Simulation summary

| formula | space group | theory | remark | Debye temperature (elastic) [K] | experiment |
|---|---|---|---|---|---|
| In₂GaAl₂As₅ | R3m | PET-MAD-S 1.6 (machine-learned potential) | - | 295.0 | - |
| ordered Sn₀.₇₅Si₀.₂₅O₂ | P2 | rigid-ion Morse (force field) | - | 586.3 | - |
| Ga₃Al₂P₄As | Imm2 | SevenNet-l3i5 (machine-learned potential) | - | 393.1 | - |
| ordered Sr₀.₃₇₅Ca₀.₆₂₅ | I4/mmm | r2SCAN+D3(BJ) | - | 172.9 | - |
| platinum dibismuthide | I4/mmm | PBEsol | - | 129.7 | PtBi2 (cubic beta phase, Pa-3): Debye temperature 199 K (single crystal, calorimetric, relaxation calorimetry) |
| K₃NaTe₂O₆ | P3̄ | MACE-MPA-0 (machine-learned potential) | - | 247.2 | - |
| Mo3Ru | Fm-3m | PBE | - | 382.8 | - |
| Cd₈TeS₃Se₄ | R3m | PET-OMat-S (machine-learned potential) | - | 185.1 | - |
| Pt₂Cu₂Te₃S | I4/mmm | SevenNet-l3i5 (machine-learned potential) | - | 216.0 | - |
| zinc-blende Sn₀.₅Ge₀.₅ | - | GFN1-xTB (tight binding) | - | 218.9 | - |
| CuAu-ordered GaSb₀.₅As₀.₅ | - | PBE | - | 275.5 | - |
| SnSiO4 | C2221 | PBEsol | - | 264.5 | - |
| magnesium metasilicate | C2/m | rigid-ion Morse (force field) | - | 760.3 | MgSiO3 (enstatite, Pbca): Debye temperature 731 K (from elastic constants, from room-temperature mean sound velocity) |
| InAlGa₂O₆ | R3 | MACE-MPA-0 (machine-learned potential) | - | 571.5 | - |
| In4As2PSb | I-4 | PBE+D3(BJ) | doubtful | 227.0 | - |